First-principles data

We ran LAK on SnMgSe2 (P4mm) (pressure: 4 GPa) and found that its calculated band gap is 0.0 eV.
When Ti2N2O (Cmc21) (uniaxial [100] strain of -3%) is calculated with DFT-PBE, the longest distance from N to its first shell of neighbours is 1.926 Å and the mean transverse strain is 1.286 %.
We ran DFT-PBE on Hf4CO3 (Pmmm) and found that its volume is 12 Å³ per atom.
We ran DFT-PBE on HfTiN2 (P-6m2) ((10-10) plane strained biaxially by -3%, remaining dimensions unchanged) and found that its calculated band gap is 0.0 eV.
We ran DFT-PBEsol on SrAg5 (P6/mmm) and found that its lattice constant a is 5.618 Å, its lattice constant c is 4.574 Å, its density is 8.327 g/cm³ and its mean distance to the nearest neighbour is 2.877 Å. In the lab, SrAg5 (P6/mmm) shows a = 5.68, c = 4.62 Å (D2d) and a density of 8.16 g/cm³ (hexagonal).
When YLuTa2O8 (P2) (+3% strain along [100], no Poisson relaxation) is calculated with DFT-PBE, the energy relative to the unstrained cell is 9.060 meV/atom and the uniaxial stress, positive in tension is 7.982 GPa.
When Fe4N (Pm-3m) (-0.5% uniaxial strain along [001]) is calculated with LDA (VWN), the density of states within about 0.2 eV of the Fermi level is 1.102 states/eV per atom, the spin polarisation near the Fermi level is -18.86 % and the largest spin moment on one atom is 2.817 μB. As measured, unstrained Fe4N (Pm-3m) has an ordered moment of 3 μB (for Fe, corner site).
When MgY2Te4 (P-6m2) is calculated with PET-OMat-S (machine-learned potential), the energy of formation is -1.0 eV per atom.
We ran MACE-MPA-0 (machine-learned potential) on L10 FePd and found that its energy of formation is -0.1 eV per atom.
When In2GaAlN4 (Pm) (-1% uniaxial strain along [010]) is calculated with DFT-PBEsol, the hole mass (harmonic mean over directions) is 0.285 m_e, the energy relative to the unstrained cell is 0.859 meV/atom and the uniaxial stress, positive in tension is -2.064 GPa.
When Pt3NiGeSi3 (Pm) (uniaxial [001] strain of +1%) is calculated with DFT (LDA), the density of states within about 0.2 eV of the Fermi level is 0.298 states/eV per atom.
When wurtzite CdTe (P63mc) (+1% biaxial strain in the (0001) plane) is calculated with Stillinger-Weber (force field), the volume is 35 Å³ per atom. In experiments on unstrained CdTe (F-43m), the volume is 34.01 Å³/atom (diffraction).
We ran GFN1-xTB (tight binding) on Ge7Si (P3m1) and found that its elastic constant C44 is 28.21 GPa, its Poisson's ratio (Hill average) is 0.288, its Vickers hardness (empirical estimate) is 5.154 GPa, its longitudinal speed of sound in a polycrystal is 4.971 km/s, its transverse speed of sound in a polycrystal is 2.713 km/s and its elastic Debye temperature is 312.2 K.
When TaSbO5 (Amm2) (uniaxial [010] strain of -1.6%) is calculated with SevenNet-l3i5 (machine-learned potential), the volume is 14 Å³ per atom.
We ran DFT-PBEsol on CoNi3Ge2Si2 (Pm) (+0.75% biaxial strain in the (001) plane) and found that its lattice constant a is 5.324 Å, its lattice constant b is 3.288 Å, its lattice constant c is 5.685 Å, its density is 7.282 g/cm³, its mean distance to the nearest neighbour is 2.294 Å and its shortest distance from Ni to its first shell of neighbours is 2.286 Å.
We ran DFT-PBE on PdCuSn8 (C222) (uniaxial [100] strain of +2.4%) and found that its volume is 25 Å³ per atom.